DFT results

PET-OMat-S (machine-learned potential) predicts that AlIn2GaO6 in P-6m2 (on the lattice of ScIn2GaO6) has a frequency of the lowest Γ-point optical mode (negative values denote imaginary frequencies) of 80.27 1/cm.
BLYP+U predicts that Ca4SnN4 in No. 2 (on the lattice of Ca4TiN4) has a calculated smallest direct gap of 1.388 eV.
GGA-PBEsol predicts that Na2Zn2PAs in No. 187 has a C33 of 35.44 GPa, a C44 of 15.57 GPa, a Poisson's ratio from the Hill-averaged bulk and shear moduli of 0.230, a polycrystalline P-wave velocity of 4.517 km/s, an isotropic aggregate VS of 2.676 km/s and a Debye temperature ΘD from the average sound velocity of 322.0 K.
GGA-PBEsol predicts that MoGe in No. 198 has a frequency of the lowest Γ-point optical mode (negative values denote imaginary frequencies) of 111.6 1/cm.
r²SCAN predicts that Sr2Ca2Ru4SiGe3 in No. 107 (+0.8% biaxial strain in the (001) plane) has a D(E) averaged from about 0.4 eV below to about 0.4 eV above EF of 0.377 states/eV per atom, a strain energy Es of 1.417 meV atom⁻¹ and an average in-plane stress (tensile positive) of 1.345 GPa.
MACE-MPA-0 (machine-learned potential) predicts that W2TaVC4 in No. 166 has a bulk modulus B0 of 367 GPa.
optB86b-vdW gives Pb2SnS3 in Imm2 a calculated bandgap energy of 0.00 eV.
DD-r2SCANH predicts that FrLuSe2 in No. 194 has a calculated smallest direct gap of 3.455 eV.
optPBE-vdW predicts that HfZrTiTe6 in No. 156 has an atomic volume of 30.6 Å^3/atom.
SevenNet-l3i5+D3(BJ) (machine-learned potential) gives LaHBrI in R3m an atomic volume of 27.7 Å^3/atom.
r2SCAN+rVV10 predicts that Sc3Pd2Cu in P4/mmm has a D(E) averaged from about 0.2 eV below to about 0.2 eV above EF of 0.615 states/eV per atom.
DFT-LDA predicts that Sr in Fm-3m has an atomic volume of 48.8 Å^3/atom. Experimentally, it has a volume of 56.32 Å³/atom (diffraction).
GGA-PBEsol predicts that lithia in No. 136 (-2.4% biaxial strain in the (110) plane) has an atomic volume of 9.0 Å^3/atom. In experiments on unstrained Li2O (Fm-3m), the volume is 8.19 Å³/atom (diffraction).
GGA-PBEsol predicts that LaPdIn2 in No. 225 has a bulk modulus B0 of 79 GPa.
r²SCAN predicts that Hf4AuC2S in No. 187 has a D(E) averaged from about 0.2 eV below to about 0.2 eV above EF of 0.517 states/eV per atom.
WC gives Ca3PBr3 in No. 221 (-1.5% uniaxial strain along [001], other dimensions held) a strain energy Es of 1.979 meV atom⁻¹ and a σ (uniaxial, tension positive) of -1.573 GPa.